Zr₆C₅ in C2/m, C-site N (site 1 of 3), 1 out of 15
functional: r2SCAN
a: 5.779 Å
b-axis lattice constant: 9.983 Å
cell length c: 5.774 Å
mean dopant–neighbour distance over the 6 closest atoms: 2.331 Å
per-atom volume change ΔV/V_0: -0.502 %

La₂RhPdGe₄ in Amm2
functional: r2SCAN
a: 4.395 Å
b-axis lattice constant: 4.394 Å
cell length c: 17.31 Å
volumetric mass density: 7.726 g/cm³
average nearest-neighbor distance: 2.666 Å
min. internuclear distance: 2.426 Å

Ag₂MnF₆ in C2/m
functional: PBEsol
a: 5.451 Å
b-axis lattice constant: 9.186 Å
cell length c: 4.847 Å
cell angle beta (conventional cell): 91.54 degrees

BaRuRhP₂ in I4̄m2
functional: r2SCAN
a: 3.978 Å
cell length c: 12.61 Å
volumetric mass density: 6.715 g/cm³
average nearest-neighbor distance: 2.544 Å
mean nearest-neighbour (NN) distance of ruthenium for a coordination number of 4: 2.325 Å

ZrMo₂Se₄Te₂ in Cm
functional: r2SCAN+D3(BJ)
a: 13.64 Å
b-axis lattice constant: 3.445 Å
cell length c: 10.50 Å
volumetric mass density: 6.678 g/cm³
average nearest-neighbor distance: 2.599 Å
cell angle beta (conventional cell): 120.6 degrees

Zr2O in P312
functional: r2SCAN
a: 5.652 Å
cell length c: 10.43 Å

trigonal GeSb₄Te₇, Sb-site Mo (site 2 of 2), 1 out of 12
functional: r2SCAN+rVV10
a: 4.254 Å
cell length c: 23.96 Å
mean dopant–neighbour distance over the 6 closest atoms: 2.846 Å
per-atom volume change ΔV/V_0: -1.174 %

Si₅C in P2/m, C-site O, 1 out of 4
functional: r2SCAN
a: 6.270 Å
b-axis lattice constant: 3.709 Å
cell length c: 8.907 Å
mean dopant–nearest-neighbour distance: 1.476 Å
per-atom volume change ΔV/V_0: 4.487 %

YSc4GaN6 in P2/m, O substituting for N (site 4 of 4), 1 in 12
functional: r2SCAN
a: 5.565 Å
b-axis lattice constant: 3.200 Å
cell length c: 7.897 Å
mean dopant–neighbour distance over the 6 closest atoms: 2.295 Å
per-atom volume change ΔV/V_0: -0.199 %

ordered W₀.₅Mo₀.₅Ni in P4/mmm, W-site vanadium, 1 out of 8
functional: r2SCAN
a: 3.712 Å
cell length c: 3.747 Å
mean dopant–neighbour distance over the 12 closest atoms: 2.615 Å
per-atom volume change ΔV/V_0: -0.668 %

Hf₂Ni₂GaBi in Fdd2, Bi-site Se, 1 out of 4
functional: PBEsol
a: 8.420 Å
b-axis lattice constant: 8.430 Å
cell length c: 11.90 Å
mean dopant–neighbour distance over the 4 closest atoms: 2.525 Å
per-atom volume change ΔV/V_0: -2.135 %

Y₃Sc₂InN₆ in C2, Y-site Ca (site 1 of 3), 1 out of 9
functional: r2SCAN
a: 5.839 Å
b-axis lattice constant: 10.03 Å
cell length c: 5.796 Å
mean dopant–neighbour distance over the 6 closest atoms: 2.436 Å
per-atom volume change ΔV/V_0: -0.001 %

La₃MnAlS₇ in P6₃, Mn-site Zn, 1 out of 4
functional: PBEsol
remark: not the ground state
a: 10.10 Å
cell length c: 5.967 Å
mean dopant–neighbour distance over the 6 closest atoms: 2.560 Å
per-atom volume change ΔV/V_0: -0.163 %

Ti₂MoSeTe₅ in Cm
functional: r2SCAN+rVV10
a: 6.287 Å
b-axis lattice constant: 10.90 Å
cell length c: 7.117 Å
volumetric mass density: 6.446 g/cm³
average nearest-neighbor distance: 2.653 Å
mean nearest-neighbour (NN) distance of molybdenum for a coordination number of 6: 2.703 Å

ordered In₀.₁₂₅Al₀.₈₇₅P₀.₅As₀.₅ in Pm
functional: r2SCAN
a: 6.876 Å
b-axis lattice constant: 3.973 Å
cell length c: 13.07 Å

ZnPbTi4N2 in P-6m2
functional: r2SCAN+rVV10
a: 3.088 Å
cell length c: 13.46 Å

Ti₁₀Ge₇ in P3̄1m, Ti-site Ta (site 2 of 3), 1 out of 20
functional: r2SCAN
a: 7.675 Å
cell length c: 5.314 Å
mean dopant–neighbour distance over the 8 closest atoms: 2.728 Å
per-atom volume change ΔV/V_0: 0.166 %

Ni3Se4O10Cl2 in C2/m
functional: r2SCAN
remark: not the ground state
a: 7.254 Å
b-axis lattice constant: 13.79 Å
cell length c: 5.753 Å
observed: a = 7.17, b = 13.7, c = 5.63 Å (powder, rotation electron diffraction, on the paper's own axes)

MnIrPtGa in I-4m2
functional: r2SCAN
a: 4.040 Å
cell length c: 6.975 Å

scheelite-type AgReO₄
functional: r2SCAN
a: 5.360 Å
cell length c: 11.57 Å
observed: a = 5.36 Å (tetragonal)

Ti₂CoNiSi₂ in Pmc2₁
functional: r2SCAN
a: 3.647 Å
b-axis lattice constant: 6.915 Å
cell length c: 6.121 Å

AgF₂H in R3̄m
functional: r2SCAN
a: 3.678 Å
cell length c: 14.23 Å
volumetric mass density: 4.390 g/cm³
average nearest-neighbor distance: 1.467 Å
min. internuclear distance: 1.138 Å

LuSBr in Pmmn, S-site Se, 1 out of 8
functional: r2SCAN+D3(BJ)
a: 3.937 Å
b-axis lattice constant: 5.293 Å
cell length c: 8.019 Å
mean dopant–neighbour distance over the 4 closest atoms: 2.757 Å
per-atom volume change ΔV/V_0: 0.597 %

D019 Fe₃Ga in P6₃/mmc, Fe-site Ag, dopant: Ag, 16.7%
functional: PBEsol
a: 5.208 Å
cell length c: 4.202 Å
mean dopant–neighbour distance over the 12 closest atoms: 2.617 Å
per-atom volume change ΔV/V_0: 7.295 %